First-principles data

Se1 Sn1 (#63), uniaxial [100] strain of -1.5%; vdW-DF-C09; V/N: 26.4 Å³/atom; vs experiment: unstrained Se1 Sn1 (Fm-3m): volume = 27.27 Å³/atom (diffraction)
Cl4 I1 K5 (#166), pressure: 2 GPa; PET-OMat-S (machine-learned potential); V/N: 31.5 Å³/atom
O6 Sr3 W1 (#148); GGA-PBEsol; V/N: 15.8 Å³/atom
Al2 Nb3 Ru6 Ti1 (#164); PET-OMat-S (machine-learned potential); V/N: 15.1 Å³/atom
zinc-blende ZnS (F-43m), -0.5% biaxial strain in the (111) plane; LDA; V/N: 18.4 Å³/atom; vs experiment: unstrained ZnS (F-43m): volume = 19.09 Å³/atom (diffraction)
Hf1 Sr1 Zn2 (#123), uniaxial [001] strain of +1%; SevenNet-0 (machine-learned potential); V/N: 23.3 Å³/atom
In1 Pt2 Sb1 (#31); rev-vdW-DF2; V/N: 20.2 Å³/atom
Al4 N3 P1 (#215); PET-OMAD-S (machine-learned potential); V/N: 12.7 Å³/atom
rock-salt BaSe (Fm-3m); r²SCAN; V/N: 36.7 Å³/atom; vs experiment: volume = 35.94 Å³/atom (diffraction)
In4S3Se3 (R32); GGA-PBE; V/N: 24.8 Å³/atom
Hf1 Mo1 Se4 (#164), ε_biax = +0.75% in the (0001) plane; PBE+D3(BJ); V/N: 22.1 Å³/atom
Bi1 Cl6 Cs2 Na1 (#123), pressure: 8 GPa; LDA; V/N: 24.8 Å³/atom; vs experiment: Bi1 Cl6 Cs2 Na1 (Fm-3m) at ambient pressure: volume = 31.87 Å³/atom (298 K, diffraction)
Li2 O6 Sb1 Ta1 (#146), pressure: 9 GPa; r²SCAN; V/N: 9.9 Å³/atom
K1 La1 O6 Ti2 (#225); GGA-PBEsol; V/N: 11.7 Å³/atom
hcp Y (#194); r²SCAN; V/N: 33.5 Å³/atom; vs experiment: volume = 33.18 Å³/atom (diffraction)
zincblende SiGe, ε_biax = +0.75% in the (001) plane; GFN1-xTB (tight binding); V/N: 23.3 Å³/atom
Hg1 Pb3 Se4 (#166); r²SCAN; V/N: 27.9 Å³/atom
Co3 Fe2 Pt3 (#115), ε_biax = +0.8% in the (001) plane; EAM (force field); V/N: 12.4 Å³/atom
As1 Fe1 Ga1 Mn1 (#4), ε_biax = +2.25% in the (010) plane; GGA-PBEsol; V/N: 12.9 Å³/atom
CoCu (Cmmm); SevenNet-0 (machine-learned potential); V/N: 11.5 Å³/atom
Co3 Ru1 Si8 (#65), pressure: 10 GPa; GFN1-xTB (tight binding); V/N: 13.6 Å³/atom
Mg1 O2 Zn1 (#156); PBEsol+U; V/N: 11.5 Å³/atom
Cu1 S2 Zn1 (#115), ε_biax = -1% in the (110) plane; GGA-PBE; V/N: 18.9 Å³/atom
Al1 B2 (#191); r²SCAN; V/N: 8.4 Å³/atom